Calculations on Sr<sub>3</sub>P<sub>4</sub> (space group #43) with DFT (r2SCAN) yield a cell parameter a of 14.33 Å, a cell parameter along the b axis of 17.43 Å, a c of 5.860 Å, a mass per unit volume of 3.511 g/cm3, an average nearest-neighbor distance of 2.583 Å and a minimum nearest-neighbour distance of 2.227 Å. Experiment gives it a = 14.3, b = 17.372, c = 5.839 Å (on the paper's own axes).

With DFT (PBE), we obtain for Hf incorporated on the La sublattice (Hf<sub>La</sub>) in LiLaOS (space group #129) (12.5% Hf doping) a cell parameter a of 4.000 Å, a c of 8.692 Å, a doped-site bond distance d<sub>avg</sub>, averaged over the 4 nearest neighbours of 2.056 Å and a ΔV/V (per-atom volumes) of -1.986 %.

Calculations on ZnCdMg<sub>6</sub>O<sub>8</sub> (space group #123) with DFT (PBEsol) yield a cell parameter a of 4.325 Å and a c of 8.580 Å.

Calculations on Si<sub>3</sub>C<sub>2</sub>Ge (space group #4) with DFT (r2SCAN) yield a cell parameter a of 3.291 Å, a cell parameter along the b axis of 5.541 Å and a c of 8.882 Å.

With DFT-LDA, we obtain for AlRu (space group #198) a cell parameter a of 4.754 Å, a mass per unit volume of 7.916 g/cm3, an average nearest-neighbor distance of 2.432 Å and a minimum nearest-neighbour distance of 2.432 Å. When AlRu (CsCl type (B2), Pm-3m) is measured, the density is 7.87 g/cm³ (theoretical density).

With DFT (PBE), we obtain for Ti<sub>2</sub>SrBaO<sub>6</sub> (space group #44) a cell parameter a of 5.686 Å, a cell parameter along the b axis of 7.928 Å, a c of 5.720 Å, a mass per unit volume of 5.367 g/cm3, an average nearest-neighbor distance of 2.064 Å and a mean interatomic distance between titanium and its 6 nearest neighbouring atoms of 2.010 Å.

Calculations on MoSiC<sub>2</sub> (space group #115) with DFT (PBEsol) yield a cell parameter a of 3.119 Å and a c of 4.778 Å.

With DFT (PBEsol), we obtain for Ni incorporated on the Pt sublattice (Ni<sub>Pt</sub>) in AlPtCoTi (space group #47) (25% Ni doping) a cell parameter a of 3.213 Å, a cell parameter along the b axis of 3.999 Å, a c of 4.132 Å, a doped-site bond distance d<sub>avg</sub>, averaged over the 12 nearest neighbours of 2.641 Å and a ΔV/V (per-atom volumes) of -1.624 %.